At the MACE-MPA-0 (machine-learned potential) level, ordered IrIn₀.₅Al₀.₅ (space group P4/mmm, No. 123) shows a cell volume per atom of 15.4 Å³ per atom.

According to DFT-HSE06, V₂GaC (space group P6₃/mmc, No. 194) (+1.2% axial strain in the [112̄0] direction) has a calculated energy gap of 0.00 eV.

At the DFT-r2SCAN level, ordered Mg₀.₄Cd₀.₆S (space group Imm2, No. 44) (under biaxial strain of -1% in the (100) plane) shows a cell volume per atom of 24.0 Å³ per atom.

Experiment gives YZn (Pm-3m) a bulk modulus of 62 GPa. At the rev-vdW-DF2 level, B2 YZn (space group Pm3̄m, No. 221) shows a bulk modulus K of 63 GPa.

According to HSE06+D3(BJ), Hf₂PtS₅Se (space group P3m1, No. 156) (+2% axial strain in the [11̄00] direction) has a calculated minimum direct energy gap of 1.877 eV, a strain-induced change in total energy of 4.005 meV/atom and a σ_uniaxial (tensile > 0) of 3.173 GPa.

As measured, unstrained SiO2 (P3221) has a volume of 12.55 Å³/atom (diffraction). At the DFT-r2SCAN level, silicon(IV) oxide (space group I4̄2d, No. 122) (+2% axial strain in the [110] direction) shows a cell volume per atom of 15.2 Å³ per atom.

According to DFT-PBEsol, Zr2PdAl2 (space group P4/mbm) has a density of electronic states g(E) within roughly 0.2 eV on either side of the Fermi level of 0.462 states/eV per atom.

According to vdW-DF-cx, La₂Zn₃ (space group P3̄m1, No. 164) has a cell volume per atom of 22.5 Å³ per atom.

Experimentally, unstrained Ag3AuSe2 (I4132) has a band gap of 0.9 eV (powder, diffuse reflectance). According to DFT-HSE06, Ag₃AuSe₂ (space group R32, No. 155) (-1% axial strain in the [112̄0] direction) has a calculated energy gap of 0.61 eV.

According to DFT-PBEsol, chromium aluminium carbide (space group C2/m, No. 12) has a density of electronic states g(E) within roughly 0.4 eV on either side of the Fermi level of 0.869 states/eV per atom, a spin polarization near the Fermi level of -14.60 % and a maximum site-projected spin moment of 0.551 Bohr magnetons.

At the SevenNet-0+D3(BJ) (machine-learned potential) level, ZrTeHCl (space group R3m, No. 160) shows a Hill shear modulus of 13.32 GPa, a VRH Young's modulus of 35.54 GPa, a c11 of 69.49 GPa, a c12 of 28.63 GPa, a c13 of 20.20 GPa and a c33 of 50.00 GPa.

At the WC level, Na3AuSe2 (space group R-3c) shows an E_f of -0.87 eV per atom.

According to r2SCAN+SOC, Ag2PbSnCl6 (space group R3) (remark: doubtful) has an orientationally averaged effective hole mass (harmonic average) of 1.745 m_e.

At the DD-r2SCANH level, CaMg₂WO₆ (space group R3, No. 146) shows a calculated energy gap of 6.07 eV.

According to DFT-PBEsol, LaNi₂Ga (space group R3̄m, No. 166) (lattice fixed to that of LaNi₂Si) has an intrinsic resistivity at 300 K of 26.6 μΩ-cm.

According to DFT-r2SCAN, HfSnS₄ (space group I4̄, No. 82) has an E_f of -0.93 eV per atom.